Computed values

hexagonal Pd₆In₂SnSb (P-6m2) was studied in PET-OMat-S (machine-learned potential), where its isotropic shear modulus μ (Hill approximation) equals 20.20 GPa, its modulus of elasticity (Hill average) equals 57.12 GPa, its elastic modulus C11 equals 146.4 GPa, its elastic modulus C12 equals 124.7 GPa, its elastic modulus C13 equals 71.27 GPa and its elastic modulus C33 equals 172.0 GPa. Within PBEsol, hexagonal ZnTe (P6₄22) is found to have a formation enthalpy of -0.3 eV/atom. Experiment gives ZnTe (F-43m) a formation enthalpy of -28.5 kcal/mol (298 K). Within RPA@r²SCAN, rhombohedral Nb₂W₃ (R-3m) is found to have a formation enthalpy of 0.0 eV/atom. kesterite Cu2ZnSiS4 (I-4) was studied in r2SCAN, where its volume equals 18 Å³/atom. When Cu2ZnSiS4 (Pmn21) is measured, the volume is 18.26 Å³/atom (296 K, diffraction). Within HSE06+D3, CS2 (Pnma) is found to have a longest S–neighbour distance in the first coordination sphere of 1.542 Å. orthorhombic WAs (Pnma) (constrained to the WP lattice) was studied in r2SCAN, where its Debye temperature derived from elastic moduli equals 416.2 K. Within rVV10, Mo3Se4 (R-3m) (remark: not the ground state) is found to have an elastic modulus C13 of 39.53 GPa, an elastic modulus C33 of 66.34 GPa, an elastic modulus C44 of 21.47 GPa, a maximum local spin moment of 2.234 Bohr magnetons and a Voigt-Reuss-Hill Poisson ratio ν_VRH of 0.320. Within HSEsol, tetragonal TiAu₄ (I4/m) (-1% (001) biaxial strain) is found to have a volume of 16 Å³/atom. Within MACE-MPA-0 (machine-learned potential), tetragonal CrAu₈ (I4/mmm) is found to have a bulk modulus K of 135 GPa. Within TASK, wurtzite MgTe (P63mc) (remark: doubtful) is found to have an electron effective mass m* of 0.23 m_e. Within PBEsol, trigonal Nb₃Mn₅Co₃Zn (P3m1) is found to have a total magnetic moment per atom of 0.1 μB per atom. Within r²SCAN+rVV10, orthorhombic BaPb₃O₄ (Cmmm) (remark: doubtful) is found to have an electron effective mass m* of 0.17 m_e. TiIr2 (Pnma) was studied in HSEsol, where its mean density of states in a window of roughly ±0.4 eV centred on EF equals 0.427 states/eV per atom and its energy relative to the Cmmm phase equals 55.13 meV atom⁻¹. Within r2SCAN, MnCo2Al (Fm-3m) (+1.6% biaxial strain in the (110) plane) is found to have a mean density of states in a window of roughly ±0.2 eV centred on EF of 0.563 states/eV per atom, a ⟨vF⟩ of 1.789 10⁵ m/s, a spin polarization near EF of 33.08 % and a maximum local spin moment of 2.816 Bohr magnetons. Within r2SCAN, PtNi2Si4 (R-3m) is found to have a theoretical VBM–CBM gap of 0.0 eV. Within PBEsol, tetragonal CoVAl (I4mm) is found to have a mean density of states in a window of roughly ±0.2 eV centred on EF of 0.950 states/eV per atom, a ⟨vF⟩ of 2.040 10⁵ m/s, an isotropic shear modulus μ (Hill approximation) of 96.17 GPa, a modulus of elasticity (Hill average) of 246.2 GPa, an elastic modulus C11 of 294.0 GPa and an elastic modulus C12 of 118.0 GPa.